DFT results

When MoWS2Se2 (P3m1) (+2% biaxial strain in the (0001) plane, other dimensions held) is calculated with r2SCAN+rVV10, the strain energy Es is 12.45 meV per atom and the average in-plane normal stress (+ tensile, − compressive) is 4.964 GPa.

We ran DFT (LDA) on Sn2LiAs2 (R-3m) and found that its V/N is 22.5 Å³/atom.

We ran rigid-ion Morse (force field) on SnSi2O6 (C222) and found that its V/N is 16.8 Å³/atom.

When GaInCu2Se4 (I-4) (-1% biaxial strain in the (001) plane) is calculated with DFT-PBE, the V/N is 23.9 Å³/atom.

When AlIrRuTi (P4mm) is calculated with DFT-PBE, the lowest q = 0 optical phonon frequency ν_opt (minus sign if imaginary) is 138.1 cm⁻¹.

We ran CHGNet 0.3.0 (machine-learned potential) on β-NiAl and found that its V/N is 12.0 Å³/atom. Experiment gives NiAl (Pm-3m) a volume of 11.96 Å³/atom (diffraction).

When CuAu-type copper indium selenide (at 1 GPa) is calculated with vdW-DF2, the lowest q = 0 optical phonon frequency ν_opt (minus sign if imaginary) is 45.33 cm⁻¹.

We ran DFT (LDA) on Ni3Al4 (C2/m) (remark: doubtful: it includes the strain energy of another functional's geometry) and found that its heat of formation is -0.42 eV/atom.

When SnSi5 (P3m1) (-1% biaxial strain in the (0001) plane) is calculated with PET-MAD-S 1.6 (machine-learned potential) (remark: without LO-TO splitting), the highest phonon wavenumber at q = 0 (without LO–TO splitting) is 497 cm⁻¹.

We ran DFT-PBEsol on TiBi2ZnO6 (R3) (remark: doubtful) and found that its CBM effective mass is 1.30 m_e.

We ran DFT-PBE on PdPt7GeSi7 (Pm) and found that its DOS near EF (about ±0.4 eV) is 0.247 states/eV per atom.

We ran PET-OMat-S (machine-learned potential) on GaBN2 (P3m1) (remark: without LO-TO splitting) and found that its highest phonon wavenumber at q = 0 (without LO–TO splitting) is 1033 cm⁻¹.

We ran DFT-PBE on NbTaC2 (P-6) (at 2 GPa) and found that its V/N is 12.1 Å³/atom.

We ran DFT-PBE on InAg (P4mm) (started as Cmm2) and found that its heat of formation is 0.02 eV/atom.

When NaAsF4 (R-3m) is calculated with DFT-PBE, the lowest q = 0 optical phonon frequency ν_opt (minus sign if imaginary) is -207.5 cm⁻¹ and the average high-frequency dielectric constant is 3.107.

We ran DFT (LDA) on a free-standing 2D crystal of VMoSe4 (remark: doubtful) and found that its work function Φ is 5.69 eV.

We ran PBE0 on hexagonal lanthanum trichloride (P6_3/m) and found that its theoretical Eg (direct) is 6.485 eV. Measurements on it find an optical gap of 6.53 eV (10 K, luminescence excitation spectrum).

When In2SeS (P-6m2) (P-6m2 order with 0% unlike pairs) is calculated with PBE+D3 (remark: doubtful: it includes the strain energy of another functional's geometry), the relative energy taking the P-6m2 atomic ordering with 33% unlike-species pairs as zero is -0.181 meV per atom.

When TlSc3C (Pm-3m) is calculated with PET-OMat-S (machine-learned potential), the aggregate compressional wave velocity VP is 5.716 km s⁻¹, the vt (polycrystal) is 3.615 km s⁻¹ and the Debye temperature from elastic wave velocities is 444.4 K.

We ran DFT-HSE06 on a free-standing 2D crystal of CdBr2 (cadmium dibromide) (+0.75% biaxial strain in its plane) and found that its E_vac − E_CBM is 3.92 eV.

We ran MACE-MPA-0 (machine-learned potential) on In2CuSe3Br (P1) (+2% uniaxial strain along [100], other dimensions held) and found that its strain energy Es is 1.049 meV per atom and its uniaxial stress (tension positive) is 0.570 GPa.

We ran DFT-PBE on Hg3Ba3As2P (P-6) and found that its DOS near EF (about ±0.2 eV) is 0.417 states/eV per atom.

When SnGe (F-43m) is calculated with PET-OMat-S (machine-learned potential), the V/N is 30.0 Å³/atom.

When cubic perovskite sodium metatantalate is calculated with HSE06@PBE, the theoretical Eg (direct) is 4.804 eV. Measurements on NaTaO3 (orthorhombic perovskite, Pnma) find a band gap of 4.0 eV.

When ZrSiO4 (zirconium(IV) silicate) (F-43m) is calculated with DFT-PBEsol (remark: without LO-TO splitting), the highest phonon wavenumber at q = 0 (without LO–TO splitting) is 1042 cm⁻¹. When ZrSiO4 (zircon, tetragonal, I41/amd) is measured, the highest zone-centre phonon is 1008 cm⁻¹ (Raman spectroscopy).

We ran SCAN on ScTaO4 (scandium orthotantalate) (C2/c) (remark: doubtful: it includes the strain energy of another functional's geometry) and found that its heat of formation is -3.48 eV/atom.

When ZnCdMg2O4 (P4/mmm) (at 3 GPa) is calculated with DFT-PBEsol, the V/N is 10.5 Å³/atom.

We ran r2SCAN+rVV10 on SrAl2HfO6 (R32) and found that its CBM effective mass is 0.74 m_e.

We ran DFT-PBEsol on SiO2 (P3121) (+3.6% biaxial strain in the (0001) plane, other dimensions held) and found that its theoretical Eg (direct) is 5.877 eV. As measured, unstrained SiO2 (P42/mnm) has an optical gap of 8.75 eV (single crystal, 290 K, optical absorption threshold).

We ran DFT-r2SCAN on GeSi5N8 (Pm) (-2% biaxial strain in the (010) plane) and found that its hole eff. mass (directional harmonic avg.) is 1.003 m_e, its strain energy Es is 15.94 meV per atom and its average in-plane normal stress (+ tensile, − compressive) is -11.67 GPa.

We ran PBE0@PBE on Zn4SSe2Te (Pmm2) and found that its theoretical Eg (direct) is 2.783 eV.

We ran PET-MAD-S 1.6 (machine-learned potential) on In2Mg2O5 (P6_3/mmc) (+1% biaxial strain in the (11-20) plane) and found that its strain energy Es is 1.403 meV per atom and its average in-plane normal stress (+ tensile, − compressive) is 1.749 GPa.